formula & space group & method & volume [Å³ per atom] & experiment \\
\hline
rock-salt MgO & - & r²SCAN & 9.2 & volume 9.34 Å³/atom (diffraction) \\
Pt4SiGe3 & I4mm & PET-OMAD-S (machine-learned potential) & 15.4 & - \\
body-centered cubic K & - & PET-OMAD-S (machine-learned potential) & 70.6 & volume 71.77 Å³/atom (66 K, diffraction) \\
Hf2TeSe3 & P-3m1 & PBE+D3(BJ) & 25.5 & - \\